First-principles data

r2SCAN gives AgZnInSe3 in Cm a formation energy per atom of -0.62 eV atom⁻¹.

Meep, on r²SCAN predicts that hexagonal Ir₂CrTiB₂ in No. 189 (gap: HSE06) has a mask ΔBF between two pitches of 8.5 nm and a dense L/S contrast of the mask of 93.3 %.

Meep, on r²SCAN predicts that mu-phase Fe₆Ta₇ has a wire-grid polarizer extinction ratio at 193 nm of 19.0 dB and a 193 nm transmittance as a wire-grid polarizer of 33 %.

HSE06 predicts that orthorhombic AlTl₃Cl₆ in No. 36 has a computed lowest direct bandgap of 4.41 eV and a computed energy gap including spin-orbit interaction of 4.14 eV.

DD-RSH-CAM with spin-orbit coupling gives monoclinic GeS₂O₈ in No. 15 a computed electronic band gap of 9.22 eV.

r2SCAN gives triclinic Al₄Fe₃Mn₂ in No. 1 a formation energy per atom of -0.23 eV atom⁻¹.

an index that was given by hand gives rhombohedral ordered GeTe₀.₇₅S₀.₂₅ in No. 160 (gap: HSE06, wavelength: 1310, height: 262) (remark: with an index that was given by hand) a minimum waveguide pitch (two guides, λ = 1310 nm) of 434 nm and a largest principal refractive index at 1310 nm of 5.85.

HSE06 predicts that triclinic SrZn(OH)₄·H₂O in No. 2 has a computed lowest direct bandgap of 5.60 eV and a computed energy gap including spin-orbit interaction of 5.59 eV.

r²SCAN+rVV10 gives wurtzite HgSe a bulk elastic modulus of 53 GPa. Experiment gives HgSe (zincblende, F-43m) a bulk modulus of 50 GPa.

r2SCAN gives a (011̄2)-oriented rhombohedral W₄Nb surface in No. 166 a specific surface energy of 3.63 J/m^2.

r²SCAN+D4 predicts that Sb8S3 in R-3m has a formation energy per atom of -0.08 eV atom⁻¹.

optB86b-vdW gives monoclinic Sb₂Te₃ in No. 12 a magnetization M of 0.00 μ_B/atom.

r²SCAN+U predicts that monoclinic SrFe₂Se₄O₁₂ in No. 10 (remark: without scattering by spins) has a r2SCAN+U phonon thermal conductivity in the a direction at room temperature from Boltzmann transport theory of 2.69 W/m·K, a b-axis κ_L at room temperature from the phonon BTE with r2SCAN+U of 4.44 W/m·K, a r²SCAN+U Boltzmann transport lattice thermal conductivity κ_lat along [001] at room temperature of 2.87 W/m·K, a phonon thermal conductivity κ_ph in the direction where it is highest, from the Boltzmann equation with r2SCAN+U at room temperature of 4.44 W/m·K and a directionally averaged isotopically pure lattice thermal conductivity κ_lat at room temperature from the Boltzmann transport equation with r²SCAN+U of 3.35 W/m·K.

r²SCAN+U gives GdYV2O8 in I-4m2 a mass per unit volume of 4.87 g/cm3 and an energy relative to the most stable decomposition products of 1 meV per atom.

HSE06, on the structure from r²SCAN+U gives orthorhombic VO in No. 59 a high-frequency dielectric constant of 5.52.

r2SCAN gives Hf3TaRu4 in P4/mmm a mass per unit volume of 14.07 g/cm3, an energy relative to the most stable decomposition products of 22 meV per atom, a cohesive energy of 7.26 eV atom⁻¹ and an electronic density of states at the Fermi level N(E_F) of 0.45 per eV per atom.

r2SCAN predicts that triclinic Ga₂BaSiS₆ in No. 1 has a computed lowest direct bandgap of 3.37 eV. In the lab, Ga2BaSiS6 (trigonal, R3) shows a band gap of 3.75 eV.

r²SCAN+U gives monoclinic Mn₅O₈ in No. 12 a fraction of the positive contribution to thermal expansion canceled by modes with negative Grüneisen parameters at room temperature (r2SCAN+U) of 0.00 %, an average linear thermal expansion coefficient at room temperature from r2SCAN+U in the full quasi-harmonic approximation of 7.3 ×10⁻⁶ K⁻¹ and a thermoelastic relaxation strength Δ_TE (r2SCAN+U, T = 300 K) of 7.04 parts per thousand.

r²SCAN's bands fitted to HSE06's (with spin-orbit coupling) gives spinel Sc₂CdSe₄ a band gap used in the calculation (HSE06 with spin-orbit coupling) of 1.20 eV.

HSE06 gives rock-salt PbSe in Fm-3m a computed lowest direct bandgap of 0.79 eV and a computed energy gap including spin-orbit interaction of 0.22 eV. Experiment gives PbSe (Fm-3m) a smallest direct gap of 0.29 eV (rocksalt, 300 K) and a band gap of 0.18 eV (rocksalt, 82 K, optical absorption).

r²SCAN, with independent particles gives TiW3 in Fm-3m a thin-film extinction coefficient (k) at λ = 193 nm of 3.32, a film refractive index at 193 nm of 1.26 and a thickness giving an optical density (OD) of 3 at a wavelength of 193 nm of 32 nm.

r²SCAN+rVV10 gives Cs2Ag2F5 in P4/mmm a computed electronic band gap of 0.00 eV.

HSE06 predicts that orthorhombic ZrSrF₆ in No. 67 has a computed lowest direct bandgap of 8.72 eV.

r2SCAN predicts that CsNa2BN2 in I4/mmm has a magnetization M of 0.00 μ_B/atom.